When Sc$_2$GaN$_3$ [C2/c] (lattice fixed to that of Sc$_2$InN$_3$) is calculated with DD-r²SCANH, the calculated minimum direct energy gap is 2.602 eV.

We ran vdW-DF-cx on La$_4$AsPBr$_4$ [C2/m] and found that its volume per atom is 31 Å³/atom.

When Ga$_5$AlP$_6$ [P31m] (lattice fixed to that of Ga$_5$AlAs$_6$) is calculated with DFT-HSE06, the calculated electronic band gap is 1.9 eV.

We ran r²SCAN+D3(BJ) on CsKCd2OSe2 [Cm] and found that its mean high-frequency relative permittivity is 4.620 and its n$_{avg}$ (long-wavelength limit, mean over directions) is 2.149.

We ran PET-OMat-S+D3(BJ) (machine-learned potential) on monoclinic K4BaSnSe2Te2 [Pm] and found that its K$_0$ is 11 GPa.

We ran DFT-PBEsol on Mg4Si3GeN8 [P1] (+2.4% uniaxial strain along [010], other dimensions held) and found that its static dielectric constant is 9.

When Cd$_3$Hg$_3$Se$_2$Te$_4$ [C222] is calculated with DFT-PBEsol, the transverse sound velocity v$_t$ of the polycrystalline aggregate is 1.421 km/s and the Debye temperature from elastic wave velocities is 149.5 K.

We ran DFT-PBEsol on ordered Rb$_{0.25}$K$_{0.75}$NaS [I4mm] and found that its K$_0$ is 25 GPa.

We ran DFT-r2SCAN on W$_3$NbSi$_2$C$_6$ [P3m1] and found that its min. optical phonon freq. at Γ (imag. as negative) is 43.87 cm^-1.

When K$_2$Na$_2$Cd$_4$BiAs$_3$ [I4mm] is calculated with DFT-PBEsol, the shear modulus (VRH average) is 13.70 GPa, the isotropic Young's modulus in the Voigt–Reuss–Hill (VRH) scheme is 35.21 GPa, the maximum zone-centre phonon frequency ω$_{max}$ of the modelled cell is 173.1 cm^-1, the ΔH$_{mix}$ relative to KNaCd$_2$Bi$_2$ (P4mm) and KNaCd$_2$As$_2$ (P4mm) is 17.64 meV per atom, the VRH Poisson's ratio is 0.285 and the v$_L$ (polycrystal) is 2.958 km/s.

When BaMg$_2$SbBi [P3m1] is calculated with DFT-PBEsol (remark: doubtful), the static dielectric constant is 18.

We ran HSE06+D3(BJ) on GeBiTe$_3$ [R-3] (+4.5% [1-100] uniaxial strain) and found that its volume per atom is 32 Å³/atom.

We ran DFT-PBEsol on LaPt [P6$_3$/mmc] and found that its average DOS within approximately ±0.2 eV of the Fermi level is 0.553 states/eV per atom, its average v$_F$ is 5.516 10⁵ m/s, its directionally averaged bare plasma frequency is 4.587 eV, its ab-plane unscreened plasma frequency is 3.963 eV, its Drude plasma frequency for light polarized along c is 5.633 eV and its product of resistivity and electron mean free path, averaged over directions is 14.70 10⁻¹⁶ Ω m².

When AgLiIn$_2$Se$_4$ [I-4] is calculated with PET-OMat-S (machine-learned potential), the elastic constant C$_{44}$ is 19.53 GPa, the VRH Poisson's ratio is 0.328, the v$_L$ (polycrystal) is 3.329 km/s, the transverse sound velocity v$_t$ of the polycrystalline aggregate is 1.685 km/s and the Debye temperature from elastic wave velocities is 185.1 K.

When TiAgCu$_2$ [Fm-3m] is calculated with DFT (LDA), the calculated electronic band gap is 0.0 eV.

When TiNbWAl [P4mm] is calculated with DFT-HSE06, the volume per atom is 16 Å³/atom.

When TaCoRh [C2/m] ((001)-plane biaxial strain: -0.5%) is calculated with PET-OMat-S (machine-learned potential) (remark: without LO-TO splitting), the highest phonon wavenumber at q = 0 (without LO–TO splitting) is 243 cm^-1.

Measurements on ZnS (F-43m) find a thermal conductivity of 27 W/(m K) (m-ZnS grade) and a thermal conductivity of 27 W/(m K) (300 K). Measurements on ZnS (wurtzite, P63mc) find a thermal conductivity of 27 W/(m K) (in the basal plane). When wurtzite ZnS [P63mc] is calculated with DFT-r2SCAN, the lattice thermal conductivity (κ$_{xx}$ + κ$_{yy}$ + κ$_{zz}$)/3 at 300 K is 37.03 W/mK, the phonon thermal conductivity κ$_{ph}$ in the plane normal to c at 300 K is 37.39 W/mK, the lattice contribution to the c-axis thermal conductivity at 300 K is 36.33 W/mK and the directionally averaged lattice thermal conductivity at 300 K without isotope scattering is 41.00 W/mK.

When BeLi$_2$Br$_4$ [I-42m] is calculated with DFT-r2SCAN, the theoretical density is 3.089 g/cm^3, the average distance from each atom to its closest neighbor is 2.293 Å, the unit-cell edge length a is 5.983 Å, the unit cell dimension c is 10.29 Å and the mean Li-site bond distance (CN = 4) is 2.535 Å.

We ran PBEsol+D3 on ordered CuGa$_{0.5}$Al$_{0.5}$ [C2/m] and found that its average DOS within approximately ±0.2 eV of the Fermi level is 0.310 states/eV per atom and its average v$_F$ is 8.916 10⁵ m/s.

We ran HISS on Ba$_2$CuO$_3$ [Immm] and found that its average DOS within approximately ±0.2 eV of the Fermi level is 0.083 states/eV per atom.

When MoCu$_3$ [Pm-3m] is calculated with DFT-HSE06 (remark: not the ground state), the average DOS within approximately ±0.2 eV of the Fermi level is 0.496 states/eV per atom, the spin polarization near E$_F$ is -85.47 % and the largest on-site spin moment is 2.205 Bohr magnetons.

We ran LC-ωPBE on ordered Ge$_{0.25}$Si$_{0.75}$ [I-42d] (+3% [100] uniaxial strain) and found that its calculated electronic band gap is 5.0 eV.

When La$_2$YScO$_6$ [P1] is calculated with DFT-r2SCAN, the static dielectric constant is 16.